DFT results

According to PBEsol, IrBeSi in F-43m has a V/N of 14 Å^3/atom.
At the r2SCAN level, YPd2Cd in #225 shows a V/N of 19 Å^3/atom.
According to r²SCAN+rVV10, Rb3Au7 in Cmmm has a V/N of 27 Å^3/atom. In experiments on Rb3Au7 (Cmmm), the volume is 26.86 Å³/atom (diffraction).
At the r2SCAN level, NaVO2(OH)2 in #43 shows a V/N of 11 Å^3/atom.
At the HSE06 level, Ba(N3)2 in C2/m shows a V/N of 18 Å^3/atom.
According to rev-vdW-DF2, Lu2Se2ClF in #63 has a V/N of 24 Å^3/atom.
According to r2SCAN, Hg3TiTcO3F7 in #7 has a V/N of 17 Å^3/atom.
According to rev-vdW-DF2, Zr2S3Cl in #156 has a V/N of 22 Å^3/atom.
According to optB86b-vdW, Cu2O in Pn-3m has a V/N of 13 Å^3/atom. When it is measured, the volume is 12.96 Å³/atom (diffraction).
At the HSE06+D3 level, CdIn2Se4 in P3m1 shows a V/N of 27 Å^3/atom.
According to r2SCAN, monticellite (calcium magnesium orthosilicate) has a V/N of 12 Å^3/atom. In the lab, it shows a volume of 12.20 Å³/atom (diffraction).
According to r2SCAN, Sr2(BN2)(N3) in #166 has a V/N of 18 Å^3/atom.